| compound | symmetry | system | method | theoretical band gap [eV] | expt. |
|---|---|---|---|---|---|
| WTaS₂Se₂ | - | nanosheet, -0.8% in-plane uniaxial strain perpendicular to the shortest lattice vector | PBE+SOC | 0.00 | - |
| Os₂ThSi₂ | I4/mmm | +3% uniaxial deformation along [001] | optB88-vdW | 0.00 | - |
| NiScLaO₄ | I4mm | - | revTPSS | 0.00 | - |
| YSc4In2N7 | Cm | +3.6% uniaxial strain along [010] | LDA | 0.74 | - |
| Mg₂PBr | R3m | (11-20)-plane biaxial strain: -3% | HSE06@PBE | 1.03 | - |
| ordered Mg₀.₅Cd₀.₅SnO₃ | R3 | - | PBE+D3(BJ) | 1.44 | - |
| ordered Mg₀.₆Cd₀.₂Hg₀.₂S₀.₂Se₀.₈ | Pm | (001)-plane biaxial strain: -1.2% | HSE06@PBE | 1.55 | - |
| ordered InTe₀.₅Se₀.₃₇₅S₀.₁₂₅ | - | nanosheet, under an in-plane biaxial strain of +3% | PBE0@PBE | 2.29 | - |
| Ge₃C₂S₂ | P3 | (0001)-plane biaxial strain: +1% | AM05 | 0.00 | - |
| SnSSe | P6₃mc | - | optB88-vdW | 0.00 | SnSSe (alloy, P-3m1): band gap = 1.59 eV (nanostructure, diffuse reflectance) |
| VWS₄ | P-6m2 | (0001) in-plane biaxial strain of -3%, no out-of-plane cell relaxation | SCAN | 0.00 | - |
| CuTi | P-6m2 | - | LDA | 0.00 | - |